How well do first-principles methods describe SrFe2As2 (I4/mmm)?

### Lattice constant c
| source | value | notes |
|---|---|---|
| expt. | 12.317 Å | ThCr2Si2 type, single crystal, 250 K, single-crystal x-ray diffraction |
| expt. | 12.36 Å | tetragonal, 298 K |
| optB88-vdW | 12.15 Å | calculated |
| LDA | 11.06 Å | calculated |
| HSE06 | 13.01 Å | calculated |
| LAK | 13.02 Å | calculated |
| revPBE | 12.35 Å | calculated |
| r2SCAN+D4 | 12.59 Å | calculated |
| r2SCAN+D3 | 12.53 Å | calculated |
| RPBE | 12.41 Å | calculated |
| BLYP | 12.55 Å | calculated |
| MS2 | 12.44 Å | calculated |
| PBEsol | 11.27 Å | calculated |
| PBE | 12.18 Å | calculated |
| PBE0 | 13.02 Å | calculated |
| r2SCAN | 12.66 Å | calculated |

### Volume
| source | value | notes |
|---|---|---|
| expt. | 19.04 Å³/atom | diffraction |
| r2SCAN | 19.99 Å³/atom | calculated |
| MACE-MPA-0 (machine-learned potential) | 18.02 Å³/atom | calculated |
| HSE06+D3 | 19.52 Å³/atom | calculated |
| BLYP | 20.35 Å³/atom | calculated |
| vdW-DF2 | 20.96 Å³/atom | calculated |
| revPBE+D3 | 17.76 Å³/atom | calculated |
| r2SCAN+D3 | 19.53 Å³/atom | calculated |
| PBE0 | 20.73 Å³/atom | calculated |
| HSE06 | 20.75 Å³/atom | calculated |
| PBE | 18.95 Å³/atom | calculated |
| LDA | 16.76 Å³/atom | calculated |
| RPBE | 19.92 Å³/atom | calculated |
| PBEsol | 17.39 Å³/atom | calculated |
| rev-vdW-DF2 | 18.36 Å³/atom | calculated |

### Highest zone-center phonon (calculated without LO-TO splitting)
| source | value | notes |
|---|---|---|
| expt. | 264 cm⁻¹ | tetragonal ThCr2Si2 type, 300 K, polarized Raman scattering |
| PBE+D3 | 299 cm⁻¹ | calculated |
| r2SCAN0 | 258 cm⁻¹ | calculated |
| PBEsol | 328 cm⁻¹ | calculated |
| revPBE+D3 | 303 cm⁻¹ | calculated |
| optB88-vdW | 282 cm⁻¹ | calculated |
| BEEF-vdW | 260 cm⁻¹ | calculated |
| r2SCAN, harmonic | 270 cm⁻¹ | calculated |
| vdW-DF3-opt2 | 295 cm⁻¹ | calculated |
| PBE+U | 242 cm⁻¹ | calculated |
| LDA | 338 cm⁻¹ | calculated |
| r2SCAN+rVV10 | 262 cm⁻¹ | calculated |
| PET-OMat, harmonic, on a structure that the potential relaxed and DFT didn't | 298 cm⁻¹ | calculated |
| r2SCAN | 256 cm⁻¹ | calculated |
| PBE | 278 cm⁻¹ | calculated |

### Density
| source | value | notes |
|---|---|---|
| expt. | 6.098 g/cm³ | ThCr2Si2 type, single crystal, 250 K, single-crystal x-ray diffraction |
| r2SCAN+rVV10 | 5.91 g/cm³ | calculated |
| PBEsol | 6.669 g/cm³ | calculated |
| PBE | 6.12 g/cm³ | calculated |
| r2SCAN | 5.8 g/cm³ | calculated |

### Plasma energy
| source | value | notes |
|---|---|---|
| expt. | 1.5 eV | single crystal, in the basal plane, low-frequency Drude component, above the spin density wave transition, approximate, optical reflectance |
| expt. | 1.72 eV | in the basal plane, optical reflectivity |
| PBEsol | 2.939 eV | calculated |
| r2SCAN | 0.98 eV | calculated |

### Debye temperature
| source | value | notes |
|---|---|---|
| expt. | 245 K | in the distorted spin-density-wave phase, from the low-temperature heat capacity, on a single crystal |
| r2SCAN | 290 K | calculated |

### Néel temperature
| source | value | notes |
|---|---|---|
| expt. | 200 K | - |
| expt. | 205 K | polycrystal, simultaneous with structural transition, neutron diffraction |
| r2SCAN | 264 K | calculated |

### Bulk modulus
| source | value | notes |
|---|---|---|
| expt. | 63.63 GPa | powder, 295 K, synchrotron X-ray diffraction in helium |
| r2SCAN | 61 GPa | calculated |

### Lattice constant a
| source | value | notes |
|---|---|---|
| expt. | 3.92 Å | tetragonal, 298 K |
| expt. | 3.924 Å | diffraction |
| expt. | 3.929 Å | - |
| AM05 | 3.921 Å | calculated |
| r2SCAN+D4 | 3.958 Å | calculated |
| HSE06 | 3.993 Å | calculated |
| optB88-vdW | 3.928 Å | calculated |
| r2SCAN+D3 | 3.948 Å | calculated |
| optB86b-vdW | 3.901 Å | calculated |
| rVV10 | 3.952 Å | calculated |
| r2SCAN | 3.973 Å | calculated |
| PBEsol | 3.929 Å | calculated |
| PBE0 | 3.991 Å | calculated |
| LDA | 3.893 Å | calculated |
| RPBE | 4.006 Å | calculated |
| PBE | 3.944 Å | calculated |
| BEEF-vdW | 3.988 Å | calculated |